First-principles data

Calculations on zinc-blende SiGe [F-43m] with DFT (PBE) yield a modulus of rigidity (Hill average) of 55.32 GPa, a modulus of elasticity (Hill average) of 133.1 GPa, an energy per atom referenced to the P3m1 structure of -1.08 meV atom⁻¹, a Poisson's ratio (Voigt–Reuss–Hill average) of 0.203 and an empirical-model Hv of 8.353 GPa.

With SevenNet-l3i5 (machine-learned potential), we obtain for NiGa2S2Se2 [C2] a modulus of rigidity (Hill average) of 17.46 GPa, a modulus of elasticity (Hill average) of 45.39 GPa, a Poisson's ratio (Voigt–Reuss–Hill average) of 0.300, a longitudinal acoustic velocity (polycrystalline average) of 3.697 km s⁻¹, a S-wave velocity of the polycrystalline material of 1.976 km s⁻¹ and a Θ_D (elastic) of 233.5 K.

When Fe3Si (Fm-3m) is measured, the shear modulus is 88 GPa (experimental value quoted from Rausch and Kayser), the Young's modulus is 203.07 GPa, the C11 is 232 GPa (single crystal, 293 K, ultrasonic), the C12 is 156 GPa (single crystal, 293 K, ultrasonic) and the C44 is 135 GPa (single crystal, 293 K, ultrasonic). Calculations on gupeiite (Fe3Si) with PET-OMat-S (machine-learned potential) yield a modulus of rigidity (Hill average) of 96.93 GPa, a modulus of elasticity (Hill average) of 248.8 GPa, an elastic modulus C11 of 264.4 GPa, an elastic modulus C12 of 154.5 GPa, an elastic modulus C44 of 141.7 GPa and a Poisson's ratio (Voigt–Reuss–Hill average) of 0.283.

When InSb (F-43m) is measured, the shear modulus is 24.2 GPa (zincblende, isotropic polycrystal average), the Young's modulus is 61.9 GPa (zincblende, isotropic polycrystal average), the C11 is 67.2 GPa (zincblende, 298 K), the C12 is 36.45 GPa (zincblende), the C44 is 30.2 GPa (ZnS type, single crystal, adiabatic) and the Poisson's ratio is 0.298 (isotropic average of measured elastic constants). With PW91, we obtain for zinc-blende InSb [F-43m] a modulus of rigidity (Hill average) of 20.12 GPa, a modulus of elasticity (Hill average) of 51.23 GPa, an elastic modulus C11 of 55.62 GPa, an elastic modulus C12 of 28.60 GPa, an elastic modulus C44 of 26.28 GPa and a Poisson's ratio (Voigt–Reuss–Hill average) of 0.273.

With PET-MAD-S 1.6 (machine-learned potential), we obtain for SrGa2Zn2 [Imm2] a modulus of rigidity (Hill average) of 33.72 GPa and a modulus of elasticity (Hill average) of 84.18 GPa.

In the lab, GaAs (F-43m) shows a Young's modulus of 116 GPa, a Poisson's ratio of 0.23 and a Knoop hardness of 731 kgf/mm², or 7.17 GPa (298 K). In the lab, GaAs (zincblende, F-43m) shows a shear modulus of 48.8 GPa (isotropic polycrystal average). Calculations on 2H-GaAs with DFT (PBE) yield a modulus of rigidity (Hill average) of 39.72 GPa, a modulus of elasticity (Hill average) of 97.51 GPa, a ΔE relative to the ZB phase of 11.95 meV atom⁻¹, a Poisson's ratio (Voigt–Reuss–Hill average) of 0.228 and an empirical-model Hv of 5.997 GPa.

With DFT (PBE), we obtain for InAlPSb [P3m1] (remark: doubtful) a modulus of rigidity (Hill average) of 27.76 GPa, a modulus of elasticity (Hill average) of 70.72 GPa, an elastic modulus C11 of 92.60 GPa, an elastic modulus C12 of 36.91 GPa, an elastic modulus C13 of 24.26 GPa and an elastic modulus C33 of 112.8 GPa.

Calculations on Ir4GeSi3 [Pm] with PET-OMat-S (machine-learned potential) yield a modulus of rigidity (Hill average) of 78.73 GPa and a modulus of elasticity (Hill average) of 208.5 GPa.

With MACE-MPA-0 (machine-learned potential), we obtain for In2GaAlSe6 [P-6m2] a modulus of rigidity (Hill average) of 13.58 GPa, a modulus of elasticity (Hill average) of 37.76 GPa, an elastic modulus C11 of 77.79 GPa, an elastic modulus C12 of 68.37 GPa, an elastic modulus C13 of 32.43 GPa and an elastic modulus C33 of 97.70 GPa.

Measurements on InAs (F-43m) find a shear modulus of 28 GPa and a Young's modulus of 76 GPa (polycrystal). Calculations on wurtzite InAs [P63mc] with DFT (PBE) (remark: doubtful) yield a modulus of rigidity (Hill average) of 23.00 GPa, a modulus of elasticity (Hill average) of 59.76 GPa, an elastic modulus C11 of 81.70 GPa, an elastic modulus C12 of 40.04 GPa, an elastic modulus C13 of 25.61 GPa and an elastic modulus C33 of 99.76 GPa.

Calculations on Ga2AlAs3 [P3m1] with r2SCAN meta-GGA yield a modulus of rigidity (Hill average) of 47.54 GPa, a modulus of elasticity (Hill average) of 117.6 GPa, a Poisson's ratio (Voigt–Reuss–Hill average) of 0.236, an empirical-model Hv of 7.179 GPa and a longitudinal acoustic velocity (polycrystalline average) of 5.387 km s⁻¹.

With SevenNet-l3i5 (machine-learned potential), we obtain for HfNbSi2O8 [P2] a modulus of rigidity (Hill average) of 51.16 GPa, a modulus of elasticity (Hill average) of 140.7 GPa, a Poisson's ratio (Voigt–Reuss–Hill average) of 0.375, a longitudinal acoustic velocity (polycrystalline average) of 6.713 km s⁻¹, a S-wave velocity of the polycrystalline material of 2.998 km s⁻¹ and a Θ_D (elastic) of 451.8 K.